Computed values

MnHgCl$_2$ (C2/m, no. 12), +1.6% isotropic strain within the (010) plane
functional: SevenNet-0 (machine-learned potential)
remark: doubtful: it relaxed to a cell whose proportions differ from the given one's by over 8%
volume per atom: 31.8 Å³/atom

ZnSiAs$_2$ (R3m, no. 160)
functional: HSE12
volume per atom: 21.9 Å³/atom

Sr6AlFeO2 (Fm-3m), -1% uniaxial strain along [111]
functional: DFT-PBEsol
volume per atom: 26.0 Å³/atom

AgHg$_2$InS$_4$ (Cm, no. 8)
functional: PET-OMat-S (machine-learned potential)
volume per atom: 26.2 Å³/atom

MgSn$_3$ (Pm-3m, no. 221)
functional: DFT-r2SCAN
volume per atom: 25.4 Å³/atom

ThCr2Si2-type LaCo$_2$Si$_2$
functional: BEEF-vdW
volume per atom: 16.1 Å³/atom
experiment: volume = 16.27 Å³/atom (diffraction)

W$_2$GaC (P6$_3$/mmc, no. 194)
functional: MS-PBEl
volume per atom: 13.2 Å³/atom

BeCdSn$_2$As$_4$ (I-4, no. 82)
functional: DFT-PBEsol
volume per atom: 24.7 Å³/atom

ordered SrS$_{0.5}$Se$_{0.5}$ (R3m, no. 160)
functional: DFT-r2SCAN
volume per atom: 29.5 Å³/atom

BeZn$_2$O$_3$ (Imm2, no. 44)
functional: PET-OMat-S (machine-learned potential)
volume per atom: 10.3 Å³/atom

ReMoS3Te (P3m1), at 6 GPa
functional: rVV10
volume per atom: 18.3 Å³/atom

Ti$_5$Cu (Cmmm, no. 65)
functional: r²SCAN+rVV10
volume per atom: 16.0 Å³/atom

Bi$_2$Se$_3$ (P2$_1$/m, no. 11)
functional: SCAN+rVV10
volume per atom: 30.4 Å³/atom
experiment: Bi2Se3 (R-3m): volume = 28.38 Å³/atom (diffraction)

MgZnGeSe$_2$S$_2$ (C2, no. 5)
functional: DFT-PBEsol
volume per atom: 22.8 Å³/atom

V$_5$Ir (Cmmm, no. 65)
functional: HSE03+SOC
volume per atom: 13.0 Å³/atom

ordered Sn$_{0.5}$Ge$_{0.5}$As (I-42d, no. 122)
functional: DFT-HSE06
volume per atom: 25.2 Å³/atom

Au$_3$Si (Pmmm, no. 47)
functional: DFT-r2SCAN
volume per atom: 17.2 Å³/atom

SrIr$_2$Ge$_2$ (I4/mmm, no. 139)
functional: DFT-PBEsol
volume per atom: 18.6 Å³/atom

La$_2$CoNiSe$_6$ (R-3, no. 148)
functional: DFT-PBEsol
volume per atom: 20.5 Å³/atom

YNb$_2$B$_6$ (P6/mmm, no. 191)
functional: DFT-PBEsol
volume per atom: 9.8 Å³/atom

Co$_2$Ge$_2$STe$_3$ (R3m, no. 160)
functional: SevenNet-0 (machine-learned potential)
volume per atom: 22.5 Å³/atom

Cd$_2$Zn$_3$STe$_4$ (R3m, no. 160)
functional: DFT-PBEsol
volume per atom: 28.5 Å³/atom

Sc$_2$FeRuIn$_2$ (Amm2, no. 38), uniaxial strain ε = +3.6% along [100]
functional: r²SCAN+rVV10
volume per atom: 17.7 Å³/atom

ordered Ta$_{0.25}$Nb$_{0.75}$B (Cm, no. 8)
functional: N12
volume per atom: 11.3 Å³/atom

CN$_6$O (Pnma, no. 62), at p = 2 GPa
functional: HSE06+D3(BJ)
volume per atom: 12.0 Å³/atom
experiment: CN6O (Pnma) at ambient pressure: volume = 13.58 Å³/atom (150 K, diffraction)

Nb4AsP3 (Pmm2), -3% biaxial strain in the (001) plane
functional: DFT-PBEsol
volume per atom: 15.5 Å³/atom

InCu$_2$Sb (R-3m, no. 166)
functional: DFT-HSE06
remark: doubtful: it relaxed to a cell whose proportions differ from the given one's by over 8%
volume per atom: 19.6 Å³/atom

LaSi$_2$Al$_2$ (I4/mmm, no. 139)
functional: DFT-PBEsol
volume per atom: 18.8 Å³/atom

YCuNiGe$_2$ (I-4m2, no. 119)
functional: DFT-PBEsol
volume per atom: 15.9 Å³/atom

MoAu$_2$ (Fd-3m, no. 227)
functional: EAM (force field)
volume per atom: 17.1 Å³/atom

Sr$_2$Cu$_3$O$_5$ (Cmmm, no. 65)
functional: SOGGA
volume per atom: 12.9 Å³/atom

SrNbNO$_2$ (I4cm, no. 108)
functional: DFT-HSE06
volume per atom: 13.4 Å³/atom